RbLuSnO₄ (space group No. 62) was studied in r2SCAN, where its magnetic moment per atom equals 0.0 Bohr magnetons per atom.
Within Quantum ESPRESSO (PBE, equivalent core), the oxygen-bridged dimer HS–Si–O–Si(NH)–NH₂ is found to have a ΔBE(O 1s) of -0.43 eV and a left-atom Si 2p core level shift of 1.56 eV.
Within RPBE, ThURh₂Pt₂ (001) (space group No. 129) (remark: on (001), nearest to Pt) is found to have a dissociative adsorption barrier of gas-phase H₂ (RPBE) of 0.26 eV, a H₂ dissociation TS energy (RPBE) of 0.26 eV and a RPBE energy of H₂ fragments coadsorbed on neighboring sites of -1.38 eV.
bismuth iodide (space group No. 162) was studied in HSE06+D3, where its atomic volume equals 40 Å^3/atom. As measured, BiI3 (R-3) has a volume of 42.23 Å³/atom (diffraction).
Ba₂CuO₂I (space group No. 12) was studied in r2SCAN+rVV10, where its volumetric mass density equals 4.72 g/cc, its energy above the lowest-energy combination of other phases equals 33 meV atom⁻¹ and its energy of cohesion equals 4.76 eV atom⁻¹.
RaRh₂Si₂ (space group No. 139) was studied in PBE, where its atomic volume equals 22 Å^3/atom.
Within r2SCAN+rVV10, platinum monoboride (space group No. 187) is found to have a magnetic moment per atom of 0.0 Bohr magnetons per atom.
P-doped (10^17.75 cm⁻³) CdTe alloyed with 50% ZnTe and grown at 1000 °C with an anion share of 0.2 was studied in VASP (PBEsol), where its log₁₀(p/cm⁻³) equals 18.01, its common logarithm of the compensating charge per cubic centimetre equals 15.23, its decimal logarithm of the solubility in atoms per cubic centimetre equals 20.07 and its supersaturation (μ − μ_sat) equals -0.929 eV.
Within our DFT code (r2SCAN), WSe₂ grown at 600 °C (anion share 0) with Nb at a doping level of 10^19.6 cm⁻³ (remark: in holes, at the solubility limit) is found to have a log₁₀ of the upper limit on doping in cm⁻³ of 20.54.
Within PBE, LaTiNb₈ (001) (space group No. 129) is found to have a γ_surf of 0.7 J/m^2.
Within VASP (PBEsol with hybrid band edges), CuI grown at 350 °C (anion share 0.6) with Li at a doping level of 10^18.5 cm⁻³ is found to have a log₁₀(p/cm⁻³) of 18.92, an acceptor binding energy of 0.150 eV, a decimal logarithm of the solubility in atoms per cubic centimetre of 21.44 and a supersaturation (μ − μ_sat) of -0.363 eV.
Within our DFT code (PBE), the Pt/Ir(111) surface (T = 190 °C, p = 10000 Pa) (remark: counted from water less hydrogen) is found to have an energy of O* of 1.79 eV.
Within r2SCAN+rVV10, MgMo₄B₄ (space group No. 115) is found to have a B_0 of 194 GPa, a shear modulus of 161 GPa and a modulus of elasticity in tension of 378 GPa.
Within HSE06, rubidium tetrachloroplatinate(II) (space group No. 123) is found to have a calculated band gap of 3.5 eV.
Within VASP (PBEsol with hybrid band edges), CuInSe₂ doped to 10^18 cm⁻³ with zinc and prepared at a growth temperature of 900 °C, a copper share of 1 and an anion share of 1 is found to have a log₁₀(p/cm⁻³) of 17.76 and a supersaturation (μ − μ_sat) of -0.923 eV.
Within r2SCAN, SmPtP (space group P-6m2) (remark: 4f moments left out) is found to have a magnetic moment per atom of 0.0 Bohr magnetons per atom.
BaZnBr₄ (space group No. 19) was studied in r2SCAN+rVV10, where its magnetic moment per atom equals 0.0 Bohr magnetons per atom.
indium(III) arsenate (space group No. 141) was studied in r2SCAN+rVV10, where its calculated band gap equals 2.7 eV.
Ca₂Pt (space group No. 58) was studied in PBE, where its magnetic moment per atom equals 0.0 Bohr magnetons per atom.
Within r2SCAN, lead zirconium oxide (space group No. 55) is found to have an E_b (hydrogenic donor) of 0.930 meV, a hydrogenic donor radius of 86.9 Å and a static permittivity ε_s in the screened Coulomb potential of a point charge of 91.8.
Within r2SCAN, PrSmThAl₄ (space group No. 59) is found to have a volumetric mass density of 5.78 g/cc, an energy above the lowest-energy combination of other phases of 24 meV atom⁻¹ and a DOS(E_F) of 0.53 per eV per atom.
Within r2SCAN+rVV10, iridium monoboride (space group No. 187) is found to have a magnetic moment per atom of 0.0 Bohr magnetons per atom.
Within r2SCAN+rVV10, MoSi2-type Ti2Pd (space group I4/mmm) is found to have a magnetic moment per atom of 0.0 Bohr magnetons per atom.
LiBiMgCl6 (space group R3) (gap: HSE06, wavelength: 589, thickness: 500) was studied in r2SCAN+rVV10 with independent particles and HSE06's gap, at 589 nm, where its refractive index at 589 nm (for photon energies below the direct gap) equals 1.98 and its Δn at 589 nm (for hν < direct E_g) equals 0.089.